Relaxed structures from a DFT study of Hf on C's site in Si2CN4 (Aea2)

They can include metastable forms and reference structures, such as a clean host or a free molecule. Learned potentials proposed many of the starting structures, and made any amorphous part.

A periodic cell (11 C, 1 Hf, 48 N and 24 Si atoms, charge -1, net moment 1 μB), relaxed in DD-RSH-CAM with forces of up to 0.27 eV/Å left:
84
Lattice="10.9346 0 0 5.4673 -6.963 -7.2743 5.4673 6.963 -7.2743" pbc="T T T"
C 16.376 0.003 -14.323
N 19.528 -1.069 -12.439
C 19.183 0.045 -12.077
N 13.825 -1.183 -11.873
C 13.653 -0.001 -11.895
N 13.507 1.184 -11.852
N 18.89 1.165 -11.848
Si 13.173 -4.255 -9.65
Si 7.673 -4.089 -9.699
Si 10.438 -2.831 -9.696
Si 15.858 -2.83 -9.682
Si 11.447 2.836 -9.707
Si 16.967 2.755 -9.709
Si 8.712 4.176 -9.675
N 16.844 1.081 -9.567
Si 14.241 4.152 -9.646
N 10.742 -1.173 -9.501
N 16.077 -1.168 -9.478
C 10.928 0.007 -9.518
C 16.452 -0.042 -9.536
N 11.1 1.187 -9.497
N 11.651 -3.788 -8.925
N 17.139 -3.673 -8.936
N 8.935 -3.206 -8.932
N 14.37 -3.237 -8.929
N 7.507 3.203 -8.924
N 12.934 3.24 -8.948
N 15.667 3.503 -8.94
N 10.219 3.773 -8.929
Si 5.915 -4.143 -7.262
Si 11.471 -4.149 -7.256
Si 8.723 -2.858 -7.258
Si 14.202 -2.826 -7.272
Si 7.718 2.747 -7.269
Si 13.1 2.776 -7.303
Si 15.954 3.917 -7.275
Si 10.381 4.147 -7.26
Hf 15.111 6.783 -7.275
N 13.332 1.116 -7.169
N 8.286 1.156 -7.169
N 16.181 -5.602 -7.073
N 13.669 -1.234 -7.08
C 13.517 -0.057 -7.142
C 8.323 -0.033 -7.118
N 5.477 5.455 -7.057
N 11.105 -5.785 -7.01
N 8.381 -1.221 -7.034
N 10.734 5.788 -7.034
N 7.487 -3.783 -6.512
N 12.992 -3.811 -6.502
N 10.243 -3.203 -6.495
N 15.723 -2.993 -6.508
N 6.193 2.874 -6.496
N 11.625 3.219 -6.509
N 14.394 3.563 -6.522
N 8.886 3.759 -6.493
Si 14.267 4.135 -4.932
Si 7.662 -4.143 -4.846
Si 13.126 -4.11 -4.832
Si 4.931 -2.784 -4.831
Si 10.388 -2.785 -4.831
Si 6.029 2.742 -4.8
Si 11.487 2.866 -4.835
Si 8.713 4.141 -4.824
N 10.757 -1.137 -4.645
C 10.988 0.034 -4.639
N 11.23 1.203 -4.6
N 5.26 -1.176 -4.45
C 5.456 -0.006 -4.432
N 5.638 1.168 -4.344
N 6.153 -3.755 -4.095
N 11.627 -3.745 -4.088
N 3.424 -3.203 -4.07
N 8.874 -3.141 -4.076
N 7.535 3.136 -4.054
N 12.98 3.352 -4.085
N 4.8 3.773 -4.102
N 10.233 3.771 -4.085
C 8.197 -0.067 -2.445
C 2.715 0.037 -2.264
N 2.537 1.215 -2.298
N 2.911 -1.142 -2.221
N 8.099 1.1 -1.955
N 8.693 -1.143 -1.883

A periodic cell (11 C, 1 Hf, 48 N and 24 Si atoms, charge -2), relaxed in DD-RSH-CAM with forces of up to 0.17 eV/Å left:
84
Lattice="10.9346 0 0 5.4673 -6.963 -7.2743 5.4673 6.963 -7.2743" pbc="T T T"
C 16.401 0.012 -14.339
N 19.081 1.139 -12.232
N 13.811 -1.21 -11.907
C 13.645 -0.026 -11.948
N 13.489 1.157 -11.938
C 19.159 0.015 -11.706
N 19.32 -1.101 -11.393
Si 7.748 -4.017 -9.789
Si 11.474 2.849 -9.753
Si 10.504 -2.811 -9.726
Si 15.929 -2.762 -9.722
Si 16.926 2.919 -9.68
Si 8.75 4.215 -9.726
Si 14.172 4.259 -9.739
Si 13.256 -4.296 -9.629
C 10.969 0.02 -9.568
N 11.013 1.213 -9.636
N 10.914 -1.169 -9.467
N 16.179 -1.083 -9.532
C 16.393 0.087 -9.516
N 16.607 1.263 -9.469
N 11.71 -3.794 -8.954
N 17.207 -3.626 -8.984
N 8.998 -3.16 -8.958
N 14.431 -3.167 -8.967
N 12.974 3.194 -8.983
N 7.518 3.278 -8.955
N 10.247 3.799 -8.965
N 15.697 3.865 -8.921
N 12.958 0.943 -7.411
Si 6.04 -4.169 -7.331
Si 11.518 -4.144 -7.296
Si 8.794 -2.792 -7.297
Si 14.269 -2.812 -7.3
Si 13.07 2.64 -7.344
Si 7.67 2.866 -7.291
Si 10.414 4.147 -7.289
N 5.551 -5.72 -7.178
C 13.421 -0.131 -7.212
Si 15.673 3.999 -7.18
N 8.478 -1.135 -7.075
C 8.244 0.034 -7.122
N 8.011 1.204 -7.145
N 10.738 5.8 -7.052
Hf 14.78 -6.532 -7.049
N 11.138 -5.776 -7.015
N 13.849 -1.219 -6.984
N 7.569 -3.734 -6.551
N 13.047 -3.801 -6.546
N 10.311 -3.17 -6.537
N 15.776 -3.108 -6.55
N 14.404 3.085 -6.455
N 11.635 3.209 -6.55
N 6.203 3.256 -6.506
N 8.92 3.764 -6.517
N 15.125 5.386 -6.342
Si 14.387 4.28 -5.063
Si 7.718 -4.142 -4.892
Si 13.183 -4.144 -4.867
Si 4.98 -2.789 -4.883
Si 10.446 -2.787 -4.865
Si 11.558 2.884 -4.861
Si 6.07 2.814 -4.837
Si 8.758 4.115 -4.832
N 10.816 -1.142 -4.668
C 11.012 0.039 -4.66
N 5.74 1.166 -4.658
N 5.237 -1.158 -4.572
C 5.5 0.003 -4.631
N 11.225 1.214 -4.63
N 13.044 3.356 -4.164
N 6.215 -3.726 -4.136
N 11.687 -3.739 -4.098
N 3.476 -3.218 -4.103
N 8.966 -3.236 -4.113
N 7.605 3.082 -4.062
N 4.855 3.764 -4.094
N 10.293 3.806 -4.116
N 8.249 -1.086 -2.567
N 2.939 -1.102 -2.277
C 2.772 0.087 -2.321
N 2.618 1.266 -2.34
C 8.555 -0.164 -1.725
N 8.253 1.154 -1.686

A periodic cell (11 C, 1 Hf, 48 N and 24 Si atoms, charge -3, net moment 1 μB), relaxed in DD-RSH-CAM with forces of up to 0.10 eV/Å left:
84
Lattice="10.9346 0 0 5.4673 -6.963 -7.2743 5.4673 6.963 -7.2743" pbc="T T T"
C 16.387 0.029 -14.362
N 19.107 1.081 -12.408
N 13.817 -1.204 -11.901
C 13.653 -0.02 -11.944
N 13.502 1.164 -11.933
N 19.25 -1.146 -11.526
C 19.081 0.074 -11.521
Si 7.736 -4.035 -9.794
Si 11.474 2.856 -9.753
Si 10.486 -2.808 -9.737
Si 15.931 -2.772 -9.724
Si 16.928 2.891 -9.691
Si 8.738 4.188 -9.74
Si 14.183 4.277 -9.732
Si 13.252 -4.298 -9.628
C 10.954 0.027 -9.566
N 11.036 1.218 -9.621
N 10.877 -1.161 -9.467
N 16.185 -1.095 -9.541
C 16.389 0.075 -9.505
N 16.566 1.255 -9.421
N 11.704 -3.775 -8.966
N 17.202 -3.633 -8.975
N 8.992 -3.184 -8.955
N 14.427 -3.159 -8.974
N 12.97 3.211 -8.987
N 7.516 3.253 -8.955
N 10.24 3.799 -8.967
N 15.713 3.858 -8.933
N 12.989 0.987 -7.373
Si 6.03 -4.171 -7.319
Si 11.52 -4.126 -7.308
Si 8.793 -2.806 -7.299
Si 14.267 -2.8 -7.306
Si 13.059 2.687 -7.341
Si 7.679 2.847 -7.292
Si 10.403 4.163 -7.29
C 13.46 -0.091 -7.215
Si 15.722 4.012 -7.19
N 11.099 -5.757 -7.056
N 5.571 -5.714 -7.143
N 8.48 -1.147 -7.087
C 8.271 0.026 -7.13
N 8.067 1.2 -7.138
N 10.73 5.814 -7.067
N 13.905 -1.179 -7.028
Hf 14.834 -6.612 -6.949
N 13.02 -3.734 -6.551
N 15.773 -3.09 -6.551
N 11.614 3.217 -6.55
N 7.564 -3.724 -6.543
N 10.304 -3.174 -6.537
N 6.202 3.187 -6.515
N 14.37 3.216 -6.478
N 8.907 3.779 -6.522
N 15.347 5.413 -6.341
Si 14.4 4.385 -5.073
Si 13.204 -4.226 -4.906
Si 7.719 -4.133 -4.889
Si 4.965 -2.799 -4.882
Si 10.464 -2.812 -4.862
Si 11.562 2.875 -4.858
Si 6.061 2.811 -4.833
Si 8.755 4.114 -4.831
N 10.848 -1.168 -4.66
C 11.01 0.021 -4.667
N 11.189 1.2 -4.655
N 5.22 -1.163 -4.558
C 5.483 -0.001 -4.608
N 5.719 1.163 -4.624
N 13.045 3.297 -4.162
N 11.693 -3.791 -4.11
N 6.215 -3.721 -4.135
N 3.471 -3.248 -4.109
N 8.969 -3.227 -4.109
N 7.599 3.085 -4.069
N 4.854 3.774 -4.104
N 10.288 3.796 -4.117
N 8.268 -1.069 -2.533
N 2.917 -1.129 -2.284
C 2.754 0.062 -2.31
N 2.603 1.24 -2.311
C 8.518 -0.143 -1.66
N 8.218 1.168 -1.685

A periodic cell (11 C, 1 Hf, 48 N and 24 Si atoms, charge -4), relaxed in DD-RSH-CAM with forces of up to 0.26 eV/Å left:
84
Lattice="10.9346 0 0 5.4673 -6.963 -7.2743 5.4673 6.963 -7.2743" pbc="T T T"
C 16.405 -0.008 -14.359
Hf 12.183 -0.089 -14.318
C 13.45 0.028 -12.381
N 19.339 -1.207 -11.961
C 19.142 -0.033 -11.949
N 18.913 1.139 -11.879
N 13.893 -1.067 -11.78
N 13.559 1.208 -11.785
Si 7.673 -4.214 -9.653
Si 13.157 -4.153 -9.703
Si 10.41 -2.847 -9.711
Si 15.857 -2.785 -9.696
Si 11.428 2.826 -9.721
Si 16.942 2.808 -9.688
Si 14.195 4.103 -9.678
Si 8.695 4.282 -9.673
C 10.941 -0.012 -9.552
N 10.773 -1.193 -9.54
C 16.394 0.008 -9.492
N 16.74 1.146 -9.503
N 11.084 1.171 -9.502
N 16.082 -1.132 -9.415
N 11.654 -3.767 -8.924
N 17.132 -3.606 -8.94
N 8.925 -3.182 -8.934
N 14.369 -3.227 -8.921
N 7.481 3.235 -8.927
N 12.915 3.214 -8.924
N 15.65 3.618 -8.923
N 10.202 3.738 -8.929
Si 11.479 -4.155 -7.259
Si 5.965 -4.041 -7.261
Si 8.754 -2.804 -7.273
Si 14.188 -2.82 -7.264
Si 7.676 2.812 -7.274
Si 13.069 2.794 -7.268
Si 10.353 4.144 -7.277
N 8.282 1.229 -7.153
Si 15.897 3.994 -7.224
N 11.121 -5.792 -7.053
N 13.619 -1.227 -7.117
N 8.531 -1.134 -7.077
C 8.388 0.045 -7.133
C 13.485 -0.047 -7.134
N 13.318 1.13 -7.112
N 10.784 5.776 -7.076
N 5.516 -5.551 -6.983
N 5.461 5.46 -6.864
N 12.988 -3.807 -6.5
N 7.5 -3.62 -6.495
N 10.26 -3.203 -6.504
N 15.703 -2.961 -6.519
N 6.137 2.858 -6.516
N 11.579 3.203 -6.497
N 14.343 3.602 -6.492
N 8.844 3.831 -6.512
Si 7.668 -4.198 -4.857
Si 14.205 4.087 -4.858
Si 13.151 -4.165 -4.822
Si 4.911 -2.785 -4.83
Si 10.391 -2.821 -4.828
Si 6.032 2.756 -4.816
Si 11.44 2.856 -4.812
Si 8.682 4.316 -4.825
N 5.273 -1.159 -4.554
N 10.769 -1.17 -4.639
C 10.931 0.014 -4.636
N 11.076 1.196 -4.617
C 5.494 -0.001 -4.47
N 5.755 1.157 -4.35
N 11.633 -3.763 -4.085
N 6.15 -3.72 -4.088
N 3.419 -3.21 -4.07
N 8.883 -3.149 -4.085
N 7.517 3.221 -4.08
N 12.945 3.215 -4.072
N 4.772 3.707 -4.094
N 10.208 3.801 -4.087
N 3.048 -1.072 -2.291
C 8.237 -0.018 -2.196
N 2.613 1.18 -2.225
N 8.029 1.157 -2.228
N 8.428 -1.195 -2.147
C 2.411 -0.041 -1.767

A periodic cell (12 C, 48 N and 24 Si atoms), relaxed in DD-RSH-CAM with forces of up to 0.17 eV/Å left:
84
Lattice="10.9346 0 0 5.4673 -6.963 -7.2743 5.4673 6.963 -7.2743" pbc="T T T"
C 10.926 -0.002 -14.341
C 16.391 0.004 -14.34
N 13.846 -1.177 -11.899
N 19.317 -1.171 -11.9
C 13.657 0 -11.918
C 19.127 0.005 -11.92
N 13.468 1.176 -11.896
N 18.935 1.181 -11.899
Si 7.663 -4.145 -9.692
Si 13.124 -4.144 -9.689
Si 10.394 -2.815 -9.688
Si 15.861 -2.821 -9.686
Si 11.451 2.821 -9.688
Si 16.918 2.815 -9.688
Si 8.717 4.145 -9.686
Si 14.187 4.147 -9.687
N 10.73 -1.173 -9.471
N 16.207 -1.181 -9.472
C 10.922 0.003 -9.49
C 16.391 -0.003 -9.494
N 11.115 1.179 -9.469
N 16.575 1.174 -9.477
N 11.623 -3.757 -8.927
N 17.094 -3.765 -8.931
N 8.892 -3.203 -8.93
N 14.356 -3.204 -8.929
N 7.487 3.198 -8.93
N 12.954 3.206 -8.93
N 10.221 3.762 -8.927
N 15.688 3.758 -8.931
Si 5.99 -4.148 -7.262
Si 11.458 -4.143 -7.261
Si 8.721 -2.819 -7.262
Si 14.192 -2.813 -7.263
Si 7.656 2.815 -7.263
Si 13.121 2.821 -7.263
Si 10.386 4.15 -7.26
Si 15.86 4.144 -7.265
C 8.188 -0.003 -7.065
C 13.659 0.005 -7.067
N 5.658 -5.79 -7.045
N 11.14 -5.786 -7.042
N 8.387 -1.178 -7.041
N 13.872 -1.168 -7.049
N 7.988 1.172 -7.047
N 13.446 1.178 -7.044
N 10.708 5.794 -7.047
N 16.193 5.787 -7.047
N 7.492 -3.764 -6.504
N 12.958 -3.748 -6.504
N 10.223 -3.206 -6.505
N 15.693 -3.209 -6.503
N 6.155 3.204 -6.503
N 11.621 3.212 -6.504
N 8.886 3.754 -6.505
N 14.358 3.756 -6.506
Si 7.662 -4.145 -4.836
Si 13.127 -4.14 -4.839
Si 4.928 -2.816 -4.837
Si 10.394 -2.815 -4.84
Si 5.984 2.818 -4.835
Si 11.452 2.823 -4.839
Si 8.72 4.143 -4.84
Si 14.187 4.149 -4.841
N 5.268 -1.176 -4.623
N 10.733 -1.172 -4.628
C 5.457 0.001 -4.641
C 10.925 0.004 -4.646
N 5.644 1.178 -4.619
N 11.116 1.18 -4.624
N 6.159 -3.758 -4.079
N 11.624 -3.754 -4.078
N 3.425 -3.203 -4.078
N 8.892 -3.201 -4.079
N 7.487 3.205 -4.081
N 12.956 3.209 -4.082
N 4.754 3.764 -4.081
N 10.222 3.76 -4.078
N 2.899 -1.181 -2.181
N 8.385 -1.175 -2.19
C 2.722 -0.002 -2.218
C 8.191 0.001 -2.218
N 2.543 1.178 -2.216
N 7.997 1.177 -2.205

A periodic cell (11 C, 1 Hf, 48 N and 24 Si atoms, charge +2), relaxed in HSE06 with forces of up to 0.16 eV/Å left:
84
Lattice="10.9346 0 0 5.4673 -6.963 -7.2743 5.4673 6.963 -7.2743" pbc="T T T"
C 16.232 0.121 -14.321
N 13.679 -1.05 -12.171
N 19.385 -1.109 -12.046
C 19.189 0.073 -11.966
C 13.662 0.136 -11.811
N 18.995 1.251 -11.848
N 13.608 1.299 -11.605
Si 7.656 -4.101 -9.759
Si 13.12 -4.124 -9.667
Si 10.365 -2.787 -9.685
Si 11.38 2.847 -9.685
Si 16.907 2.761 -9.732
Si 8.667 4.199 -9.71
Si 14.125 4.182 -9.678
Si 15.895 -2.869 -9.646
N 10.695 -1.144 -9.478
C 10.816 0.05 -9.462
N 16.322 -1.252 -9.371
C 16.47 -0.064 -9.424
N 16.623 1.13 -9.428
N 10.93 1.245 -9.401
N 17.088 -3.931 -8.95
N 7.477 3.189 -8.96
N 12.901 3.189 -8.951
N 15.632 3.674 -8.985
N 10.186 3.894 -8.957
N 11.606 -3.728 -8.936
N 8.863 -3.204 -8.924
N 14.364 -3.194 -8.936
Si 6.097 -4.441 -7.255
Si 11.456 -4.045 -7.257
Si 14.258 -2.865 -7.257
Si 8.704 -2.812 -7.252
Si 7.702 2.784 -7.311
Si 13.006 2.758 -7.291
Si 15.692 3.943 -7.342
Si 10.327 4.261 -7.288
N 6.38 -6.123 -7.107
N 8.335 -1.166 -7.055
N 11.113 -5.709 -7.007
N 14.016 -1.189 -6.998
C 8.171 0.01 -7.031
C 13.659 -0.042 -7.039
N 13.309 1.115 -7.038
N 10.292 5.958 -7.039
Hf 7.419 6.223 -7.024
N 8.004 1.204 -6.948
N 5.968 4.833 -6.624
N 7.527 -3.77 -6.463
N 12.96 -3.722 -6.514
N 15.72 -3.443 -6.522
N 10.232 -3.108 -6.503
N 6.184 3.272 -6.486
N 11.534 3.3 -6.536
N 14.261 3.69 -6.529
N 8.782 3.895 -6.538
Si 4.932 -2.861 -4.905
Si 11.398 2.917 -4.857
Si 14.171 4.197 -4.874
Si 13.118 -4.096 -4.848
Si 7.665 -4.036 -4.789
Si 10.395 -2.722 -4.828
N 5.324 -1.203 -4.778
C 5.492 -0.02 -4.771
Si 5.963 2.816 -4.767
Si 8.679 4.207 -4.816
N 5.66 1.175 -4.742
N 10.822 -1.105 -4.581
C 10.93 0.091 -4.624
N 11.05 1.285 -4.613
N 6.13 -3.766 -4.071
N 11.59 -3.753 -4.102
N 3.387 -3.076 -4.107
N 8.856 -3.03 -4.086
N 7.468 3.264 -4.061
N 12.9 3.325 -4.113
N 4.711 3.753 -4.076
N 10.187 3.88 -4.086
N 2.724 1.194 -2.561
C 2.706 0.043 -2.319
N 7.967 1.187 -2.214
C 8.189 0.014 -2.122
N 8.404 -1.164 -1.978
N 2.662 -1.14 -1.914

A periodic cell (11 C, 1 Hf, 48 N and 24 Si atoms), relaxed in HSE06:
84
Lattice="10.9346 0 0 5.4673 -6.963 -7.2743 5.4673 6.963 -7.2743" pbc="T T T"
C 11.007 -0.062 -14.361
C 16.339 0.064 -14.358
N 13.739 -1.202 -12.007
N 19.262 -1.191 -11.959
C 13.671 -0.002 -11.974
C 19.14 0.002 -11.964
N 13.601 1.199 -11.997
N 19.017 1.194 -11.946
Si 7.779 -4.103 -9.666
Si 13.133 -4.148 -9.691
Si 10.429 -2.76 -9.707
Si 15.884 -2.828 -9.7
Si 11.461 2.829 -9.702
Si 16.92 2.762 -9.71
Si 8.635 4.107 -9.666
Si 14.213 4.146 -9.692
N 11.043 -1.189 -9.534
C 11.046 0.01 -9.505
C 16.3 -0.01 -9.508
N 16.31 1.188 -9.546
N 16.264 -1.206 -9.432
N 11.075 1.206 -9.436
N 17.116 -3.782 -8.974
N 14.361 -3.177 -8.954
N 8.881 -2.885 -8.98
N 7.533 2.887 -8.981
N 12.985 3.176 -8.955
N 10.232 3.785 -8.975
N 11.609 -3.801 -8.948
N 15.737 3.798 -8.949
Si 6.096 -4.173 -7.321
Si 11.521 -4.11 -7.272
Si 14.26 -2.814 -7.276
Si 8.788 -2.746 -7.278
Si 7.625 2.747 -7.279
Si 13.089 2.815 -7.277
Si 15.827 4.111 -7.274
Si 10.318 4.175 -7.321
N 6.157 -5.961 -7.198
N 10.256 5.964 -7.199
N 11.332 -5.813 -6.96
N 14.035 -1.148 -7.014
C 13.673 0 -7.035
N 13.311 1.148 -7.019
N 16.014 5.815 -6.967
C 8.205 0 -6.856
N 8.564 -1.141 -6.815
N 7.844 1.141 -6.816
N 7.553 -3.712 -6.529
N 13.005 -3.715 -6.518
N 15.736 -3.347 -6.522
N 10.268 -3.234 -6.514
N 6.147 3.239 -6.514
N 11.614 3.351 -6.522
N 8.862 3.71 -6.529
N 14.345 3.713 -6.519
Si 7.716 -4.105 -4.861
Si 4.957 -2.859 -4.854
Si 11.457 2.864 -4.854
Si 8.696 4.103 -4.862
Si 13.171 -4.128 -4.847
Si 10.45 -2.8 -4.847
Si 5.961 2.804 -4.847
Si 14.178 4.131 -4.849
N 5.368 -1.22 -4.711
C 5.455 -0.022 -4.69
C 10.955 0.027 -4.689
N 11.051 1.224 -4.714
N 10.839 -1.168 -4.639
N 5.56 1.174 -4.646
N 6.197 -3.804 -4.105
N 11.65 -3.787 -4.099
N 3.452 -3.193 -4.09
N 8.931 -3.166 -4.09
N 7.482 3.162 -4.09
N 12.961 3.199 -4.089
N 4.764 3.794 -4.099
N 10.215 3.806 -4.104
N 8.346 -1.192 -2.154
C 8.205 -0.001 -2.183
N 8.065 1.19 -2.148
N 2.525 -1.435 -1.899
N 2.954 1.438 -1.904
Hf 2.741 0.002 -0.728

A periodic cell (11 C, 1 Hf, 48 N and 24 Si atoms, charge +2), relaxed in DD-RSH-CAM:
84
Lattice="10.9346 0 0 5.4673 -6.963 -7.2743 5.4673 6.963 -7.2743" pbc="T T T"
C 16.204 0.112 -14.345
N 13.631 -1.088 -12.165
N 19.381 -1.121 -11.998
C 19.164 0.051 -11.969
N 18.947 1.222 -11.907
C 13.632 0.1 -11.822
N 13.576 1.262 -11.69
Si 7.653 -4.089 -9.756
Si 13.124 -4.142 -9.667
Si 10.384 -2.805 -9.706
Si 15.865 -2.835 -9.669
Si 11.399 2.835 -9.665
Si 16.894 2.775 -9.723
Si 8.655 4.145 -9.682
Si 14.167 4.168 -9.639
N 10.682 -1.153 -9.508
C 10.847 0.028 -9.485
C 16.44 -0.046 -9.497
N 16.608 1.13 -9.53
N 16.272 -1.225 -9.433
N 11.011 1.211 -9.428
N 17.09 -3.842 -8.943
N 11.62 -3.73 -8.928
N 8.89 -3.241 -8.926
N 14.357 -3.188 -8.932
N 7.454 3.167 -8.93
N 12.905 3.215 -8.929
N 15.645 3.648 -8.933
N 10.175 3.848 -8.932
Si 6.084 -4.238 -7.256
Si 11.477 -4.063 -7.259
Si 8.745 -2.814 -7.264
Si 14.232 -2.813 -7.262
Si 7.633 2.726 -7.276
Si 13.044 2.81 -7.268
Si 15.837 3.917 -7.267
Si 10.295 4.254 -7.276
N 6.475 -5.928 -7.052
N 8.387 -1.184 -7.072
C 8.289 -0.004 -7.067
N 10.189 5.978 -7.061
N 11.152 -5.752 -7.04
N 13.986 -1.146 -7.029
C 13.639 0 -7.048
N 13.293 1.148 -7.031
N 8.211 1.188 -7.018
Hf 7.481 6.234 -7.02
N 5.768 5.34 -6.913
N 7.539 -3.74 -6.454
N 12.968 -3.709 -6.503
N 15.709 -3.36 -6.504
N 10.237 -3.167 -6.49
N 6.11 2.943 -6.499
N 11.548 3.351 -6.521
N 14.317 3.708 -6.519
N 8.723 3.902 -6.545
Si 4.921 -2.854 -4.854
Si 11.404 2.913 -4.861
Si 14.19 4.188 -4.874
Si 13.112 -4.111 -4.84
Si 7.669 -4.03 -4.771
Si 10.4 -2.733 -4.825
Si 5.954 2.737 -4.791
Si 8.65 4.163 -4.817
N 5.3 -1.222 -4.702
C 10.915 0.09 -4.67
N 11.073 1.274 -4.658
N 10.768 -1.094 -4.637
C 5.477 -0.049 -4.605
N 5.651 1.122 -4.452
N 6.137 -3.77 -4.059
N 11.607 -3.722 -4.086
N 3.392 -3.134 -4.075
N 8.885 -3.084 -4.054
N 7.457 3.22 -4.063
N 12.905 3.317 -4.11
N 4.732 3.735 -4.091
N 10.165 3.847 -4.093
N 2.619 1.17 -2.516
C 2.673 0.02 -2.318
N 8.008 1.187 -2.177
C 8.218 0.015 -2.137
N 8.431 -1.157 -2.045
N 2.674 -1.16 -1.917

A periodic cell (11 C, 1 Hf, 48 N and 24 Si atoms, charge +1, atomic moments summing to 0.7 μB), relaxed in r2SCAN with forces of up to 0.18 eV/Å left:
84
Lattice="10.9346 0 0 5.4673 -6.963 -7.2743 5.4673 6.963 -7.2743" pbc="T T T"
C 16.279 0.093 -14.307
N 13.597 -1.067 -12.157
N 19.356 -1.136 -11.966
C 19.176 0.055 -11.945
N 18.995 1.247 -11.867
C 13.649 0.131 -11.839
N 13.65 1.312 -11.664
Si 7.643 -4.1 -9.768
Si 13.117 -4.141 -9.691
Si 10.375 -2.822 -9.725
Si 15.863 -2.844 -9.678
Si 11.396 2.831 -9.682
Si 16.893 2.777 -9.727
Si 8.654 4.164 -9.688
Si 14.165 4.161 -9.648
N 10.712 -1.179 -9.494
C 16.466 -0.061 -9.46
C 10.837 0.021 -9.481
N 16.646 1.126 -9.509
N 16.299 -1.252 -9.358
N 10.96 1.221 -9.415
N 17.069 -3.882 -8.967
N 11.604 -3.756 -8.951
N 14.337 -3.165 -8.957
N 10.187 3.866 -8.961
N 8.868 -3.212 -8.948
N 7.463 3.164 -8.948
N 12.913 3.18 -8.949
N 15.643 3.645 -8.946
Si 6.075 -4.291 -7.264
Si 11.458 -4.065 -7.269
Si 8.732 -2.793 -7.28
Si 14.229 -2.837 -7.274
Si 7.635 2.738 -7.283
Si 13.038 2.794 -7.277
Si 15.851 3.95 -7.263
Si 10.304 4.229 -7.287
N 6.396 -5.953 -7.063
N 8.358 -1.164 -7.078
C 8.331 0.034 -7.072
N 11.112 -5.71 -6.993
N 13.981 -1.181 -6.992
C 13.642 -0.02 -7.025
N 13.298 1.141 -7.005
N 8.339 1.243 -7.009
N 10.416 5.905 -7.01
Hf 7.29 6.254 -7.022
N 5.635 5.416 -6.923
N 8.719 3.927 -6.564
N 7.527 -3.708 -6.472
N 12.96 -3.725 -6.521
N 15.701 -3.377 -6.526
N 10.24 -3.113 -6.512
N 6.085 2.852 -6.535
N 11.525 3.28 -6.54
N 14.3 3.706 -6.541
Si 13.108 -4.105 -4.853
Si 4.915 -2.869 -4.879
Si 11.392 2.92 -4.864
Si 14.185 4.179 -4.899
Si 7.67 -4.027 -4.796
Si 10.393 -2.728 -4.833
Si 5.957 2.721 -4.82
Si 8.641 4.2 -4.844
N 5.327 -1.241 -4.715
N 10.824 -1.108 -4.603
C 5.508 -0.059 -4.575
C 10.916 0.096 -4.618
N 11.021 1.298 -4.571
N 5.69 1.117 -4.364
N 6.123 -3.802 -4.082
N 11.587 -3.752 -4.108
N 3.373 -3.096 -4.093
N 8.862 -3.033 -4.077
N 7.462 3.22 -4.092
N 12.902 3.308 -4.128
N 4.731 3.729 -4.116
N 10.169 3.901 -4.117
N 2.686 1.194 -2.528
C 2.7 0.028 -2.298
N 8.041 1.204 -2.158
C 8.209 0.01 -2.116
N 8.374 -1.181 -2.012
N 2.674 -1.159 -1.903

A periodic cell (11 C, 1 Hf, 48 N and 24 Si atoms, charge -4), relaxed in r2SCAN with forces of up to 0.41 eV/Å left:
84
Lattice="10.9346 0 0 5.4673 -6.963 -7.2743 5.4673 6.963 -7.2743" pbc="T T T"
Hf 12.225 -0.065 -14.295
C 16.401 -0.01 -14.34
C 13.466 0.045 -12.358
N 19.309 -1.227 -11.928
C 19.141 -0.034 -11.923
N 18.936 1.154 -11.839
N 13.885 -1.06 -11.73
N 13.597 1.227 -11.736
Si 7.669 -4.216 -9.665
Si 13.148 -4.148 -9.722
Si 10.403 -2.851 -9.727
Si 15.852 -2.788 -9.711
Si 11.43 2.823 -9.736
Si 16.942 2.817 -9.703
Si 14.192 4.109 -9.694
Si 8.702 4.284 -9.692
N 10.81 -1.215 -9.519
C 10.945 -0.016 -9.541
C 16.397 0.009 -9.462
N 11.056 1.184 -9.481
N 16.721 1.166 -9.466
N 16.106 -1.152 -9.374
N 17.109 -3.65 -8.962
N 8.9 -3.148 -8.964
N 7.494 3.224 -8.952
N 10.213 3.755 -8.952
N 11.636 -3.789 -8.948
N 14.354 -3.209 -8.945
N 12.927 3.191 -8.948
N 15.664 3.66 -8.941
Si 11.476 -4.155 -7.275
Si 5.949 -4.082 -7.276
Si 8.747 -2.804 -7.291
Si 14.185 -2.827 -7.28
Si 7.674 2.819 -7.289
Si 13.063 2.795 -7.284
Si 10.345 4.142 -7.291
Si 15.904 4.013 -7.233
N 13.568 -1.255 -7.091
C 13.47 -0.056 -7.116
C 8.401 0.055 -7.112
N 13.331 1.139 -7.083
N 8.337 1.258 -7.124
N 11.089 -5.778 -7.023
N 5.454 -5.588 -6.97
N 8.51 -1.141 -7.047
N 10.811 5.757 -7.047
N 5.526 5.454 -6.816
N 12.998 -3.84 -6.523
N 7.5 -3.656 -6.525
N 10.266 -3.18 -6.527
N 15.716 -2.948 -6.548
N 6.116 2.821 -6.548
N 11.562 3.178 -6.518
N 14.333 3.636 -6.522
N 8.823 3.867 -6.532
Si 7.671 -4.196 -4.87
Si 4.916 -2.79 -4.851
Si 14.202 4.083 -4.874
Si 13.148 -4.166 -4.837
Si 10.387 -2.82 -4.844
Si 6.029 2.753 -4.838
Si 11.435 2.857 -4.824
Si 8.679 4.328 -4.836
N 10.805 -1.188 -4.611
C 10.932 0.013 -4.615
N 11.042 1.214 -4.585
N 5.322 -1.186 -4.523
C 5.511 -0.005 -4.45
N 5.741 1.171 -4.317
N 6.141 -3.75 -4.114
N 11.617 -3.787 -4.11
N 3.41 -3.188 -4.099
N 8.863 -3.115 -4.111
N 7.523 3.211 -4.109
N 12.953 3.188 -4.093
N 4.777 3.719 -4.117
N 10.216 3.829 -4.112
N 3.061 -1.065 -2.296
C 8.225 -0.016 -2.179
N 2.66 1.193 -2.197
N 8.041 1.176 -2.203
N 8.389 -1.21 -2.118
C 2.413 -0.041 -1.751
